Computed values

At the PET-OMat-S (machine-learned potential) level, CdZn$_4$O$_5$ (I$\bar{4}$m2) shows a bulk elastic modulus of 120 GPa. According to PBEsol, rock-salt KBr has a theoretical density of 2.816 g/cc, an average distance from each atom to its closest neighbor of 3.274 Å, a unit-cell edge length a of 6.547 Å and a ⟨d⟩ from the Br site to its 6 NNs of 3.274 Å. As measured, KBr (Fm-3m) has a density of 2.75 g/cm³ (rocksalt) and a = 6.6 Å (NaCl type, 298 K). At the HSE06@PBE level, CsKH6SnO6 (R3) (+1% biaxial strain in the (0001) plane) shows a theoretical band gap of 5.42 eV. At the r2SCAN level, Ni$_3$TeO$_6$ (R3) (remark: doubtful) shows a hole eff. mass (directional harmonic avg.) of 3.960 m_0. At the r2SCAN level, InGa3Sb4 (Amm2) (at 2 GPa) shows a unit-cell edge length a of 4.359 Å, a b-axis length of 8.726 Å, a unit cell dimension c of 12.33 Å, a theoretical density of 5.742 g/cc, an average distance from each atom to its closest neighbor of 2.646 Å and a minimum first-shell distance around In of 2.742 Å. According to vdW-DF-cx, Mg$_2$PBr (R3m) has a theoretical band gap of 0.49 eV. At the PBEsol+D3(BJ) level, Ga2SbAs3 (Imm2) shows a mean density of states in a window of roughly ±0.2 eV centred on E$_F$ of 0.204 states/eV per atom. According to PET-OMat-S (machine-learned potential), ZnGa$_2$S$_4$ (Cccm) has a formation energy from the elements of -0.43 eV atom⁻¹. At the TPSS level, Fe$_3$Co (Cmmm) shows a mean density of states in a window of roughly ±0.2 eV centred on E$_F$ of 0.861 states/eV per atom, an average Fermi velocity of 3.395 10⁵ m/s, a spin polarisation of the electronic states near the Fermi level of 4.11 % and a largest local spin magnetic moment μ$_{spin}$ of 2.345 Bohr magnetons. According to PBEsol, cubic Zn$_{13}$K (Fm-3c) has a theoretical density of 6.649 g/cc, an average distance from each atom to its closest neighbor of 2.617 Å, a unit-cell edge length a of 12.11 Å and a ⟨d⟩ from the K site to its 24 NNs of 3.521 Å. Experiment gives it a = 12.36 Å (X-ray powder diffraction). At the PBEsol level, ScFeGe (P$\bar{6}$2m) (no spin) (remark: doubtful: it includes the strain energy of another functional's geometry) shows an energy difference E − E(FM start) of 49.48 meV per Fe atom. At the RPBE level, SrAl$_2$HfO$_6$ (P4/mmm) (remark: doubtful: it includes the strain energy of another functional's geometry) shows a formation energy from the elements of -2.61 eV atom⁻¹. According to LDA+SOC, cubic NaTaO$_3$ (Pm$\bar{3}$m) (at 4 GPa) has an effective mass of electrons of 0.38 m_0. At the LDA level, InSbSe$_3$ (R3m) (+1.5% biaxial strain in the (0001) plane, other dimensions held) shows a hole eff. mass (directional harmonic avg.) of 0.326 m_0, an energy relative to the unstrained structure of 4.277 meV/atom and an average in-plane stress (tensile positive) of 1.838 GPa. At the PET-OMat-S+D3(BJ) (machine-learned potential) level, Bi$_3$TeSe$_2$ (P$\bar{3}$m1) (+3% biaxial strain in the (0001) plane, other dimensions held) shows an energy relative to the unstrained structure of 13.87 meV/atom and an average in-plane stress (tensile positive) of 2.383 GPa. According to PET-MAD-S 1.6 (machine-learned potential), Ga2Al2N3P (Pm) (remark: without LO-TO splitting) has an ω$_{max}$(Γ) of 663 1/cm. At the r2SCAN level, Zr$_4$AgCu (C2/m) (+0.75% uniaxial strain along [010]) shows a longest Zr–neighbour distance in the first coordination sphere of 3.620 Å and an average lateral strain of -0.253 %. According to MACE-MPA-0 (machine-learned potential), CrVSe4 (Imma) has a formation energy from the elements of -0.54 eV atom⁻¹. At the LDA level, AlInN$_2$ (R$\bar{3}$m) shows a unit-cell edge length a of 3.053 Å, a unit cell dimension c of 15.16 Å, a theoretical density of 6.909 g/cc, an average distance from each atom to its closest neighbor of 2.124 Å, a minimum first-shell distance around Al of 2.076 Å and a longest Al–neighbour distance in the first coordination sphere of 2.076 Å. According to PBEsol, MnRhGe (P-62m) (-1% uniaxial strain along [1-100]) has a mean density of states in a window of roughly ±0.2 eV centred on E$_F$ of 0.527 states/eV per atom, a spin polarisation of the electronic states near the Fermi level of -39.54 %, a largest local spin magnetic moment μ$_{spin}$ of 3.470 Bohr magnetons, an energy relative to the unstrained structure of 0.667 meV/atom and a uniaxial stress σ (positive in tension) of -1.379 GPa. According to optB86b-vdW, WTaCAl (R3m) (remark: doubtful: it includes the strain energy of another functional's geometry) has a formation energy from the elements of -0.19 eV atom⁻¹. According to PBEsol, wurtzite-derived MgGeN$_2$ (+2% uniaxial strain along [010]) has a unit-cell edge length a of 5.454 Å, a b-axis length of 6.752 Å, a unit cell dimension c of 5.147 Å, a theoretical density of 4.378 g/cc, an average distance from each atom to its closest neighbor of 1.918 Å and a minimum first-shell distance around Ge of 1.858 Å. In the lab, MgGeN2 (Pna21) shows a = 5.502, b = 6.625, c = 5.184 Å (293 K, powder XRD, on the paper's own axes). In the lab, unstrained MgGeN2 (Pna21) shows a density of 4.41 g/cm³ (X-ray density, X-ray powder diffraction). According to WC, Ti$_2$CdPb (Pmmm) (+0.75% biaxial strain in the (001) plane) has a softest optical mode frequency at q = 0 (negative if unstable) of 67.00 1/cm. According to r2SCAN+D3(BJ), orthorhombic NbIr$_2$BiS$_8$ (Pmn2$_1$, #31) has a longest S–neighbour distance in the first coordination sphere of 2.637 Å. According to LAK, BeZn$_4$S$_5$ (I$\bar{4}$m2) (on the lattice of BeZn4Se5) has a theoretical lowest direct band-gap energy E$_{dir}$ of 2.626 eV. According to HSE06, Zn$_2$SiMoO$_7$ (Cm) has a theoretical lowest direct band-gap energy E$_{dir}$ of 3.784 eV. At the PBE level, NaLaHf$_2$O$_6$ (P4/mmm) (remark: without LO-TO splitting) shows an ω$_{max}$(Γ) of 776 1/cm. At the GFN1-xTB (tight binding) level, HfTi$_3$O$_8$ (Cm) (+1.2% biaxial strain in the (010) plane) shows a theoretical lowest direct band-gap energy E$_{dir}$ of 2.047 eV. At the GFN1-xTB (tight binding) level, Ag$_5$FCl$_4$ (I4/mmm) (+1% biaxial strain in the (100) plane) shows a theoretical band gap of 1.47 eV. At the PBE level, CsBaSb$_4$ (Pm) (-1% biaxial strain in the (100) plane) shows a mean density of states in a window of roughly ±0.2 eV centred on E$_F$ of 0.287 states/eV per atom, an energy relative to the unstrained structure of 0.827 meV/atom and an average in-plane stress (tensile positive) of -0.339 GPa. At the PBE level, Sm3Ni6Ga2 (Im-3m) shows a unit-cell edge length a of 8.980 Å. In experiments on it, a = 8.978 Å. According to LDA, Al$_3$GaO$_6$ (Cm) has a hole eff. mass (directional harmonic avg.) of 3.726 m_0.